At the PET-MAD-S 1.6 (machine-learned potential) level, neutral antisite Mg on the Sr sublattice (Mg_Sr) (8-fold site) in Al1 Mg3 Sr4 [P4/mmm] (32-atom host supercell, chemical potentials taken from the elemental phases) shows a defect formation enthalpy ΔH_f of 0.29 eV.

At the rMS-RPBEl level, the (110) surface of Ru2Co2NiSi10 [C2/m] (9.1 Å film) shows an electronic DOS in a window of about ±0.2 eV centered on the Fermi energy of 0.373 states/eV per atom.

According to vdW-DF3-opt2, a Ca1 Ga2 Pt2(100) slab [P4/nmm] (8.2-Å-thick slab) (remark: doubtful: it includes the strain energy of another functional's geometry) has a surface energy σ of 1.20 J m⁻².

According to HSE06 hybrid DFT, a Cd-for-Au substitution (Cd_Au) (5-fold site) in Au3 Bi1 Ga4 Sr2 [C222] (1 out of 9) has an electronic DOS in a window of about ±0.4 eV centered on the Fermi energy of 0.316 states/eV per atom.

At the r2SCAN+SOC level, Ge1 Te1 [R-3m] shows an electronic DOS in a window of about ±0.2 eV centered on the Fermi energy of 0.051 states/eV per atom.

According to DFT (PBEsol), an Ir3 Mg2 Sb1(10-10) slab [P-3m1] (3.8-Å-thick slab) has an electron work function of 3.85 eV.

According to rev-vdW-DF2, a Be1 Sb2 Sn1(110) slab [I-42d] (14.9-Å-thick slab) (remark: doubtful: it includes the strain energy of another functional's geometry) has a surface energy σ of 0.76 J m⁻².

According to TM, HfTiIrAl8 [I4/mmm] (remark: doubtful: it includes the strain energy of another functional's geometry) has an alloy formation enthalpy from the P4/mmm parent compounds Hf2IrAl8 and Ti2IrAl8 of 4.351 meV atom⁻¹.

When GeS (Pnma) is measured, the band gap is 1.6 eV (nanostructure, 60 layers, absorption edge). At the r2SCAN+rVV10 level, a sheet of GeS [P63mc] (1 layer) shows a computed VBM–CBM gap of 2.83 eV.

According to HSE12, the (110) surface of SrSc4Ni5 [P4/mmm] (4.5 Å film) has an electronic DOS in a window of about ±0.2 eV centered on the Fermi energy of 0.489 states/eV per atom.

At the BEEF-vdW level, an As-for-Ge substitution (As_Ge) (site 1 of 3) in C5 Ge3 Si8 [Cm] (1 out of 6) (remark: doubtful: it includes the strain energy of another functional's geometry) shows a substitution energy E_sub of 0.09 eV.

According to r2SCAN meta-GGA, the neutral Se vacancy (V_Se) (site 1 of 3) in a sheet of Hf2 Pt3 S7 Se3 (calculated in a cell of 30 atoms) (remark: doubtful) has an ionization potential of 5.48 eV.

At the BEEF-vdW level, Hf5 In1 [P-62m] shows an electronic DOS in a window of about ±0.2 eV centered on the Fermi energy of 0.723 states/eV per atom.

According to r2SCAN meta-GGA, a neutral interstitial C atom (C_i) in Ga1 Rh1 Zn2 [P6_3/mmc] (calculated in a cell of 32 atoms) has an electronic DOS in a window of about ±0.4 eV centered on the Fermi energy of 0.276 states/eV per atom.

At the r2SCAN meta-GGA level, the (10-10) surface of Y3IrNi2Al3 [P-62m] (6.0 Å film) shows a surface energy σ of 1.52 J m⁻².

According to DFT (PBEsol), a neutral P-on-As antisite in a sheet of AsP5 (30-atom cell, As-rich) has a defect formation enthalpy ΔH_f of -0.30 eV.

At the r2SCAN+SOC level, a Ga2 In1 La4(10-11) slab [R-3m] (13.4-Å-thick slab) shows an electron work function of 2.65 eV.

According to HSE06 hybrid DFT, the neutral Si vacancy (V_Si) (7-fold site) in Si3 Ti2 [P6_3/mmc] (calculated in a cell of 40 atoms) has an electronic DOS in a window of about ±0.4 eV centered on the Fermi energy of 0.389 states/eV per atom.

At the DFT (PBEsol) level, a La1 Nb2 O6(110) slab [C2/m] (11.0-Å-thick slab) shows an electron work function of 3.38 eV.

At the r2SCAN meta-GGA level, an Al1 Co1 Mn1 Pt1(110) slab [F-43m] (8.4-Å-thick slab) shows an electronic DOS in a window of about ±0.2 eV centered on the Fermi energy of 0.353 states/eV per atom and a maximum local spin moment of 4.024 μB.

According to DFT (PBEsol), Zr substituting for Nb in Nb4FeP [P4/mcc] (1 in 16) has an electronic DOS in a window of about ±0.4 eV centered on the Fermi energy of 0.978 states/eV per atom.

According to r2SCAN meta-GGA, a (110) surface slab of Mn1 Nb1 Ru1 Ti1 (around 9 Å in thickness) has an electron work function of 4.56 eV.

According to r2SCAN+rVV10, a Cl-for-Te substitution (Cl_Te) (site 1 of 4) in Mo4 S3 Se1 Te4 [P3m1] (1 out of 12) has an a-axis length of 3.354 Å, a unit-cell edge length c of 26.64 Å, a doped-site bond distance d_avg, averaged over the 3 nearest neighbours of 2.465 Å and a ΔV/V (per-atom volumes) of -1.358 %.

According to r2SCAN meta-GGA, Sc4 Se1 Te4 [C2/m] has a computed VBM–CBM gap of 0.00 eV.

At the rev-vdW-DF2 level, an Al2 La2 Pd1(001) slab [C2/m] (9.2-Å-thick slab) shows an electronic DOS in a window of about ±0.2 eV centered on the Fermi energy of 1.008 states/eV per atom.

At the DFT (PBEsol) level, a (100) film of FeSb2O6 (about 9 Å thick, with Se for the outermost O) shows an average distance from each atom to its closest neighbor of 2.074 Å, a thickness between the outermost atoms of 10.57 Å and a distance from a substituted site to the nearest host atom in the film of 2.383 Å.

According to HSE06 hybrid DFT, the neutral S vacancy (V_S) (site 3 of 5) in Mg2 Pb5 S5 Se2 [Cm] (calculated in a cell of 42 atoms) has a mean radial shift ⟨Δr⟩ of the defect's first neighbours (negative if inward) of -0.090 Å and a maximum host-atom displacement of 0.098 Å.

At the PBEsol+D3 level, Hg1 Mg1 S1 Te3 Zn2 [Amm2] (remark: doubtful: the gap is so narrow that the bands may be inverted) shows a conduction-band effective mass of 0.05 m_0.

According to HLE17, a Hf1 Rh1 Ru1 Zr1(110) slab [F-43m] (4.6-Å-thick slab) has an electronic DOS in a window of about ±0.2 eV centered on the Fermi energy of 0.746 states/eV per atom.

At the r2SCAN+D3(BJ) level, an Au1 Mg1 Sb1(110) slab [F-43m] (13.7-Å-thick slab) shows an electronic DOS in a window of about ±0.2 eV centered on the Fermi energy of 0.157 states/eV per atom.

At the v2-sregTM level, neutral interstitial Ni (Ni_i) in Ag3 In3 Ni4 [P-3m1] (calculated in a cell of 30 atoms) shows an electronic DOS in a window of about ±0.4 eV centered on the Fermi energy of 0.570 states/eV per atom.

At the vdW-DF-C09 level, Bi4 La1 Sb1 Y4 [Immm] (remark: doubtful: it includes the strain energy of another functional's geometry) shows an E_form of -1.04 eV per atom.